crystal & symmetry & system & theory & remark & highest-frequency Γ mode without LO–TO splitting [cm^-1] & measured \\
\hline
trigonal MgAl$_2$Ge$_2$ & #164 & - & HSE06 & without LO-TO splitting & 327 & - \\
rhombohedral ordered MgSe$_{0.5}$Te$_{0.5}$ & #160 & (0001) biaxial strain, ε = -1.2% & r2SCAN & without LO-TO splitting & 309 & - \\
rhombohedral Li$_4$RaSb$_2$ & #166 & - & PET-MAD-S 1.6 (machine-learned potential) & without LO-TO splitting & 359 & - \\
monoclinic InGaAsSb & #11 & - & HSE06 & without LO-TO splitting & 220 & - \\
orthorhombic Cd$_2$Be$_3$S$_3$Se$_2$ & #44 & - & r2SCAN & without LO-TO splitting & 573 & - \\
MgO & P42/mnm & - & r2SCAN & doubtful: differences from other cells or methods may come from unequal k-meshes, smearings or other settings; without LO-TO splitting & 635 & MgO (rocksalt, Fm-3m): highest zone-centre phonon 396.5 cm⁻¹ (single crystal, 295 K, infrared reflectance) \\
hexagonal RbKNaSb & #186 & - & r2SCAN & without LO-TO splitting & 147 & - \\
ZnNS3 & C2/m & - & HSE06+D3(BJ) & without LO-TO splitting & 839 & - \\